compound  symmetry  system  measured  functional  computed band gap [eV]
Au8In  I4/mmm  -  -  HSE06  0.00
SrZrPt2  P4/mmm  (110) surface, t_film = 12.0 Å  -  HSE06  0.00
antifluorite dimagnesium silicide  -  -  band gap 0.79 eV  HSE06  0.58
Pt4In  I4/m  (100) surface, 9.4 Å film  -  HISS  0.00
chalcopyrite AgGaS2  I-42d  -  band gap 2.73 eV  HSE06  2.27
Bi2S2Te  Cm  -  -  HSEsol  1.21
CaMgLa2  P4/mmm  (110) surface, 14.1 Å film  -  r2SCAN  0.00
Ni2AuIn4  -  thin film exposing the (10-11) face, ca. 7 Å thick, in the ordered crystal's own setting  -  HSE06  0.00
Hf2Ru  P4/mmm  (101) surface, t_film = 12.3 Å  -  HSE06  0.00
K2Cd3SnP4  Cm  (010) surface, t_film = 4.3 Å  -  HISS  1.75
K2NH5  Cm  -  -  HSE06  4.74
barium pyroselenite  C2/c  ultrathin sheet, 2 monolayers  -  HSE06+D3  4.70
Au6GeBi2  P-3m1  (0001) surface, 17.4 Å film  -  HSE03  0.00
W2Mo  -  thin film exposing the (101) face, ≈12-Å-thick layer, film plane {310} in the underlying cubic frame, outermost W exchanged for Ta  -  HSE06  0.00
V2Co2Au  P4/mbm  (100) surface, 13.6 Å film  -  PBEsol  0.00
Cd3Zn2Se3TeS  Cm  -  -  PBEsol+D3(BJ)  0.41